First-principles data

## sodium ferrite (Fd-3m, cubic)
r²SCAN results
net spin moment: 0.00 μB per atom
experiment: NaFeO2 (R-3m): saturation moment per atom = 1.25 μB (in a saturating field, pulsed-field magnetization to 25 T)

## GaSeBr (Pmn2_1, orthorhombic)
DD-r²SCANH with spin-orbit coupling results
lowest direct band-to-band transition energy minus band gap in DD-r2SCANH: 0.00 eV

## orthorhombic lanthanum titanium trioxide
r²SCAN results
volume: 12.4 A^3/atom
experiment: volume = 12.52 Å³/atom (diffraction)

## TaMnO3F (Cc, monoclinic)
HSE results
calculated band gap Eg: 3.73 eV

## SnAlCuS4 (I-4, tetragonal)
r²SCAN results
calculated band gap Eg: 1.47 eV

## FeLiSi2O6 (P2_1, monoclinic)
r²SCAN+U results
max. atomic moment: 3.89 μ_B
saturation magnetisation μ_0M_s: 0.00 T
energy gain of the FM state over the most stable alternative spin configuration: -41 meV per magnetic atom

## V5W5Ge2C8 (R3m)
r²SCAN results
volume: 10.8 A^3/atom

## MgHo2O4 (Fd-3m, cubic)
r²SCAN results
remark: 4f moments left out
net spin moment: 0.00 μB per atom

## CuCeCs2F6 (Fm-3m, cubic)
r²SCAN+U results
remark: the magnetic order is undecided
max. atomic moment: 0.94 μ_B
saturation magnetisation μ_0M_s: 0.06 T
energy gain of the FM state over the most stable alternative spin configuration: 0.0 meV per magnetic atom

## LiThZn2Si2 (P-3m1)
GGA-PBE results
net spin moment: 0.00 μB per atom

## sodium diselenide (P6_3/mmc, hexagonal)
r²SCAN+rVV10 results
formation energy from the elements: -1.00 eV/atom
experiment: formation enthalpy = -193.9 kJ/mol for NaSe (reaction calorimetry in liquid ammonia)

## AlCoSi (P4mm, tetragonal)
r²SCAN results
max. atomic moment: 0.59 μ_B
saturation magnetisation μ_0M_s: 0.00 T
magnitude of the spin polarisation of the Fermi-level density of states: 0.0 %
energy gain of the FM state over the most stable alternative spin configuration: -1 meV per magnetic atom

## ZnFeMn2 (Cmmm, orthorhombic)
r²SCAN results
formation energy from the elements: 0.03 eV/atom

## GaCo2Sc2 (Immm, orthorhombic)
r²SCAN results
calculated band gap Eg: 0.00 eV

## GaNi2CaO6 (C2, monoclinic)
r²SCAN+rVV10 results
formation energy from the elements: -1.78 eV/atom

## ZnBe5Zr3 (Cm, monoclinic)
r²SCAN results
compression modulus: 121 GPa

## Fe2TlSe2 (C2/m, monoclinic)
r²SCAN results
volume: 21.5 A^3/atom

## GdIn4Te5 (I4/m)
r²SCAN+rVV10 results
remark: the magnetic order is undecided
max. atomic moment: 7.05 μ_B
saturation magnetisation μ_0M_s: 0.00 T
magnitude of the spin polarisation of the Fermi-level density of states: 0.0 %
energy gain of the FM state over the most stable alternative spin configuration: -2 meV per magnetic atom

## lithium triborate (C222_1, orthorhombic)
r²SCAN results
formation energy from the elements: -2.37 eV/atom
experiment: Li2B6O10 (Pna21): formation enthalpy = -1113.7 kcal/mol (polycrystal, 298 K, solution calorimetry)

## antimony(III) oxyfluoride (Pmn2_1, orthorhombic)
GGA-PBE results
volume: 17.0 A^3/atom
experiment: SbOF (Pnma): volume = 16.62 Å³/atom (diffraction)

## Ga2Gd (P6/mmm, hexagonal)
GGA-PBE results
compression modulus: 69 GPa

## KNbS2 (P63/mmc)
r²SCAN results
density ρ: 4.06 g/cm^3
energy above the lowest-energy combination of other phases: -9 meV atom⁻¹
cohesive energy of the solid: 4.70 eV/atom

## BiCs4O3I (R3m, rhombohedral)
r²SCANh results
net spin moment: 0.00 μB per atom

## CoZr4P (P4/mcc, tetragonal)
r²SCAN results
volume: 18.6 A^3/atom

## palmierite (potassium lead sulfate)
HSE results
calculated band gap Eg: 6.00 eV

## Zr2Sc2As3S (P4/mmm, tetragonal)
r²SCAN results
net spin moment: 0.00 μB per atom

## zirconium dichloride (C2/m, monoclinic)
r²SCAN+D4 results
max. atomic moment: 0.23 μ_B
saturation magnetisation μ_0M_s: 0.03 T
magnitude of the spin polarisation of the Fermi-level density of states: 77 %
energy gain of the FM state over the most stable alternative spin configuration: 8.2 meV per magnetic atom

## Be2Ti2ON2 (R-3m)
r²SCAN+rVV10 results
density ρ: 4.60 g/cm^3
energy above the lowest-energy combination of other phases: 393 meV atom⁻¹
cohesive energy of the solid: 5.94 eV/atom
density of states at the Fermi level: 0.32 per eV per atom

## BeMnGeTe4 (I-4)
r²SCAN+rVV10 results
volume: 29.4 A^3/atom

## NbNiBa2O6 (R-3m, rhombohedral)
PBE+U results
density ρ: 6.06 g/cm^3

## Ag2K2F5 (P2_1/m, monoclinic)
r²SCAN results
density ρ: 4.11 g/cm^3
cohesive energy of the solid: 3.33 eV/atom
density of states at the Fermi level: 0.16 per eV per atom

## VCrAlO7 (P2_1, monoclinic)
r²SCAN results
density ρ: 2.80 g/cm^3
energy above the lowest-energy combination of other phases: 25 meV atom⁻¹
cohesive energy of the solid: 5.52 eV/atom